Calculations on Fe2(P2O7)Cl2 (space group C2) with DFT-HSE06 yield a volume of 19.1 Å³ per atom.
With DFT-r2SCAN, we obtain for AlTi3N5 (space group P-1) a volume of 10.4 Å³ per atom.
Calculations on Zn4AsSe2I (space group I-42m) with r²SCANh yield a volume of 24.7 Å³ per atom.
Calculations on Te2S5 (space group P3121) with r²SCAN+rVV10 yield a volume of 27.1 Å³ per atom.
Calculations on CaAl2F8 (space group P21/m) with DFT-PBEsol yield a volume of 11.4 Å³ per atom.
Calculations on ScCr2As2 (space group P4/nmm) with r²SCAN+rVV10 yield a volume of 17.4 Å³ per atom.
Calculations on TcNiSi2 (space group Ibam) with DFT-r2SCAN yield a volume of 12.0 Å³ per atom.
With r²SCAN+rVV10, we obtain for NiGaTe2 (space group I4/mmm) a volume of 22.9 Å³ per atom.
Calculations on Ru2Pd3Sb5 (space group Pnma) with r²SCAN+rVV10 yield a volume of 19.5 Å³ per atom.
Experiment gives Mn(OH)2 (P-3m1) a volume of 8.20 Å³/atom (300 K, diffraction). With r²SCAN+U, we obtain for pyrochroite manganese(II) hydroxide a volume of 9.0 Å³ per atom.
With r²SCAN+rVV10, we obtain for Y2GeTe4 (space group P2/c) a volume of 32.5 Å³ per atom.
With r²SCAN+U, we obtain for Mn2GeWO6 (space group P-1) a volume of 11.2 Å³ per atom.
Calculations on NiGe2O5 (space group Pmn21) with r²SCAN+U yield a volume of 9.3 Å³ per atom.
With DFT-r2SCAN, we obtain for Cr2ZrGeSe6 (space group Fdd2) a volume of 23.1 Å³ per atom.
Experiment gives ZnWO4 (P2/c) a volume of 11.03 Å³/atom (diffraction). With r²SCANh, we obtain for monoclinic zinc tungstate a volume of 10.9 Å³ per atom.
Calculations on CuZr2O5 (space group C2) with DFT-r2SCAN yield a volume of 11.5 Å³ per atom.